First-principles data

LiBeP [P4/nmm] (-0.75% uniaxial strain along [001]) was studied in PET-OMAD-S (machine-learned potential), where its average volume per atom equals 12.7 Å³ per atom. Measurements on unstrained LiBeP (P4/nmm) find a volume of 13.15 Å³/atom (diffraction).

Within LMBJ, half-Heusler RhScTe is found to have a theoretical minimum direct band gap of 1.051 eV.

Within mBEEF, In2Ga2YLa [P-3m1] (remark: doubtful: it includes the strain energy of another functional's geometry) is found to have a formation energy per atom of -0.63 eV/atom.

Within GGA-PBEsol, lithium aluminium oxide [I-42d] is found to have a lowest zone-center optical phonon frequency (negative if imaginary) of 291.1 cm^-1.